Calculated properties

Calculations on HfAu2Al (Fm-3m, no. 225) with r2SCAN meta-GGA yield a density of states within about 0.2 eV of the Fermi energy of 0.283 states/eV per atom and a Fermi velocity averaged over the Fermi surface of 8.566 10⁵ m/s.

With GGA-PBEsol, we obtain for Li (Fm-3m) (+3.6% biaxial strain in the (110) plane, other dimensions held) a density of states within about 0.2 eV of the Fermi energy of 0.502 states/eV per atom, a Fermi velocity averaged over the Fermi surface of 8.039 10⁵ m/s, a Drude ħω_p (rms average over x, y and z) of 6.489 eV, a (ρλ)_avg over directions of 9.953 10⁻¹⁶ Ω m², an energy relative to the unstrained structure of 4.671 meV/atom and a mean in-plane normal stress in the tension-positive convention of 0.987 GPa. As measured, unstrained Li (Im-3m) has a plasma energy of 6.4 eV (by fitting optical data).

With GGA-PBE, we obtain for bcc niobium metal (at 6 GPa) a density of states within about 0.2 eV of the Fermi energy of 1.498 states/eV per atom and a Fermi velocity averaged over the Fermi surface of 5.682 10⁵ m/s.

Calculations on Au2CuAl (I-4m2) with r2SCAN meta-GGA yield a density of states within about 0.2 eV of the Fermi energy of 0.237 states/eV per atom, a Hill-averaged shear modulus GH of 24.67 GPa, a polycrystalline Young's modulus (Hill) of 70.27 GPa, a stiffness matrix element C11 of 174.4 GPa, a stiffness matrix element C12 of 170.9 GPa and a stiffness matrix element C13 of 121.5 GPa.